Calculated properties

* GaAl2 [C2/m], (001) surface, 4.7 Å film: PET-OMAD-S (machine-learned potential) specific surface energy 0.74 J m-2
* O₆TeZn₃ [R3, No. 146], iron-on-zinc substitution (Fe(Zn)) (site 1 of 3), 16.7% Fe: r2SCAN (remark: doubtful: the moment doesn't fit the electron count, so bands are partly filled on this k-mesh) cell spin magnetic moment 4.113 μ_B, largest atomic spin magnetic moment 3.647 μ_B
* P₂S₆Ti [Fdd2, No. 43], neutral titanium self-interstitial (Tiᵢ), 36-atom cell, from the pure elements: rSCAN (remark: doubtful: it includes the strain energy of another functional's geometry) E_form -1.11 eV
* wurtzite CSi, neutral vacancy on the carbon sublattice (V(C)), 36-atom cell: LDA computed max. energy gap near E_F 1.446 eV, computed HOMO-LUMO gap 0.000 eV; vs expt.: undoped CSi (2H, P63mc): band gap = 3.2 eV
* ordered CrTa₀.₅Nb₀.₅O₄ [C222, No. 21]: MACE-MPA-0 (machine-learned potential) compression modulus 173 GPa; vs expt.: CrTa0.5Nb0.5O4 (alloy, P42/mnm): bulk modulus = 175 GPa (impulse excitation)
* MgO₆Sn₅ [Pm, No. 6], freestanding sheet, 2 layers: PBE+D3(BJ) (remark: doubtful) E_vac − E_CBM 2.91 eV
* B₂FeNi(010) [Pmc2₁, No. 26], 11.8 Å film: r2SCAN (remark: doubtful) E_vac − E_F 5.16 eV
* LuB2C2 [P4/mbm]: PBEsol formation energy -0.44 eV/atom
* In₅IrLa [P4/mmm, No. 123], neutral antisite iridium on the indium sublattice (Ir(In)) (12-fold site), 28-atom cell: optB88-vdW electronic density of states near the Fermi level (within about 0.4 eV) 0.412 states/eV per atom
* O₄SiZr [F-43m, No. 216], aluminum-on-silicon substitution (Al(Si)), 1 in 4: LDA cell spin magnetic moment 1 μ_B, largest atomic spin magnetic moment 0.150 μ_B
* ordered Na₀.₅Li₀.₅Cl(110) [P4/mmm, No. 123], 8.1 Å film: HSE06 E_vac − E_CBM 1.16 eV
* RuC2 [Pmmn], (100) surface, 6.4 Å film: PBEsol specific surface energy 3.33 J m-2
* ordered Ta₀.₅Nb₀.₅B [Amm2, No. 38]: PET-OMAD-S (machine-learned potential) (remark: without LO-TO splitting) ω_max(Γ) 597 cm-1
* CoNiRu₂(110) [Pmmm, No. 47], 6.3 Å film: PBEsol nearest-neighbor distance averaged over all atoms 2.501 Å, separation of the film's two opposite outermost atomic planes 4.104 Å, smallest interatomic separation 2.464 Å
* Ge₂Ta, film with its surfaces parallel to the (0001) planes, about 9 Å thick: PBEsol electronic density of states near the Fermi level (within about 0.2 eV) 0.683 states/eV per atom
* BaCd2Sb2, (10-11) film, about 7 Å thick (on the ordered crystal's own axes), with Ca for the outermost Ba: PBEsol IP 4.46 eV